Calculated properties

Crystal	Space group	Functional	Bulk modulus [GPa]	expt.
corundum (Al2O3)	-	revPBE	221	bulk modulus = 255 GPa
diamond-cubic Ge	-	SCAN	72	bulk modulus = 77 GPa (diamond structure, single crystal)
chalcopyrite CuGaS2	-	BEEF-vdW, under hydrostatic pressure	68	bulk modulus = 96 GPa
tetragonal CsPb2Br5	I4/mcm	SCAN, Reuss's bound, as under hydrostatic pressure	14	bulk modulus = 11.5 GPa (tetragonal layered, high-pressure diffraction)
Lu	P6_3/mmc	r2SCAN meta-GGA	48	bulk modulus = 47.6 GPa (hcp)
hcp Tc	P63/mmc	HSE06+D3	369	bulk modulus = 281 GPa
2H-SnS2	P-3m1	vdW-DF-cx, under hydrostatic pressure	23	bulk modulus = 27.9 GPa
zinc-blende ZnS	F-43m	rVV10	70	bulk modulus = 77.1 GPa (sphalerite, 298 K, adiabatic)
C15 ZrMo2	Fd-3m	BEEF-vdW	187	bulk modulus = 200.4 GPa (C15, sample with 5% Mo second phase, 0.7% porosity, ultrasonic velocities)
phenakite (Be2SiO4)	-	PBEsol, Reuss's bound at 300 K, on the crystal relaxed again in that	175	bulk modulus = 201 GPa (phenakite, single crystal, isothermal, single-crystal XRD compression)
KCN	Pmmn	r2SCANh	18	KCN (NaCl type, Fm-3m): bulk modulus = 14.3 GPa
Rb2CuCl4	Cmce	HSE06+D3	21	-